DFT results

Calculations on tetragonal cesium manganese oxide (Cs2Mn4O9) (I-42d, no. 122) with r²SCAN yield a maximum spin magnetic moment on a single atom of 2.750 μB.
Calculations on tetragonal strontium calcium ruthenium oxide (SrCaRu2O6) (P4/mmm, no. 123) (under 8 GPa pressure) with HSE06 (remark: doubtful) yield a maximum spin magnetic moment on a single atom of 1.092 μB.
With PBE+U, we obtain for tetragonal lithium silver nickel fluoride (LiAgNiF4) (P4_122, no. 91) a maximum spin magnetic moment on a single atom of 1.830 μB.
With LDA+U, we obtain for orthorhombic manganese nickel fluoride (MnNiF4) (Cmmm, no. 65) (remark: not the ground state) a maximum spin magnetic moment on a single atom of 4.673 μB.
With PBEsol+U, we obtain for tetragonal hafnium titanium vanadium oxide (Hf2TiVO8) (P-42m, no. 111) (using the Hf2ZrTiO8 cell parameters) a maximum spin magnetic moment on a single atom of 1.036 μB.
With PBEsol, we obtain for LaMnO3 (R-3) (remark: not the ground state) a maximum spin magnetic moment on a single atom of 3.938 μB. Experimentally, LaMnO3 (orthorhombic perovskite, Pnma) has an ordered moment of 3.87 μB (powder, for Mn, earlier experiment).